Calculations on AuHf2 [I4/mmm] with DFT (PBE) (remark: doubtful: it includes the strain energy of another functional's geometry) yield a heat of formation of -0.4 eV per atom. With DFT-LDA, we obtain for Ag2Y [Fd-3m] (on the lattice of Li2Y) a νH of 0.401, an aggregate compressional wave velocity VP of 3.178 km/s, a transverse wave speed cT in a polycrystalline solid of 1.290 km/s and a Debye temperature derived from elastic moduli of 155.7 K. Calculations on CuTi [P-6m2] (7.5 GPa) with DFT (PBEsol) yield a cell volume per atom of 13 Å^3/atom. Experiment gives CuTi (P4/mmm) at ambient pressure a volume of 14.08 Å³/atom (diffraction). Calculations on ordered In0.5Ga0.5S0.25Se0.75 [P3m1] (biaxially strained by +2% in the (0001) plane) with r²SCAN+D3(BJ) yield a calculated band gap of 0.7 eV. Calculations on NiPt8Fe7 [Cmmm] (biaxially strained by -2% in the (001) plane) with EAM (force field) yield a strain energy Es of 9.034 meV atom⁻¹ and an avg. in-plane stress (+ = tension) of -5.566 GPa. With DFT-LDA, we obtain for cesium calcium hydride (CsCaH3) [Pm-3m] a lattice parameter along the a axis of 4.469 Å, a crystallographic density Dx of 3.276 g/cm^3, a mean nearest-neighbour distance of 2.419 Å, a shortest H nearest-neighbour distance of 2.234 Å and a longest H–neighbour distance in the first coordination sphere of 2.234 Å. In experiments on CsCaH3 (Pm-3m), a = 4.617 Å (powder diffraction). Calculations on NiPdGeSi [Pmc21] (uniaxial [100] strain of +2.4%) with DFT-LDA yield a longest Si–neighbour distance in the first coordination sphere of 2.440 Å and an average lateral strain of -0.910 %. Calculations on V3S4Se2 [P-3m1] (+0.5% uniaxial strain along [11-20]) with PBE+D2 yield a maximum atom-resolved spin moment of 0.075 Bohr magnetons. With DFT-LDA, we obtain for ordered Pt2In0.5Ga0.5 [P-6m2] (cell parameters taken from Ni4InGa) an electronic density of states near the Fermi level (within about 0.2 eV) of 0.252 states/eV per atom. Calculations on cubic antiperovskite SnCa3O (strained +6.75% in shear between [001] and [110]) with SevenNet-l3i5 (machine-learned potential) yield a strain energy Es of 11.64 meV atom⁻¹ and a shearing stress of 2.439 GPa. Calculations on SnPbO2 [P4/nmm] (biaxially strained by +0.8% in the (001) plane) with PBE+D3(BJ) yield a frequency of the lowest Γ-point optical mode (negative values denote imaginary frequencies) of 37.32 cm-1. Calculations on sulfur (S) [P3221] (3 GPa) with DFT-LDA yield a cell volume per atom of 18 Å^3/atom. Experiment gives S (Fddd) at ambient pressure a volume of 25.76 Å³/atom (298 K, diffraction). Calculations on ordered In0.5Ga0.375Al0.125N [Pm] (strained +4.5% in shear between [001] and [010]) with PBE0@PBE yield a calculated smallest direct gap of 2.013 eV. With optB88-vdW, we obtain for ordered W0.5Mo0.5Te1.25S0.25Se0.5 [Cm] a directionally averaged hole effective mass (harmonic mean) of 1.346 mₑ. Calculations on MnPrO2S [P4/mmm] with DFT (PBE) yield a cell volume per atom of 14 Å^3/atom. Calculations on germanium dioxide (GeO2) [P41212] with DFT-LDA (remark: doubtful) yield a mean nearest-neighbour distance of 1.746 Å and a lattice parameter along the a axis of 4.829 Å. When GeO2 (P41212) is measured, a = 4.99, c = 7.06 Å (α-cristobalite type).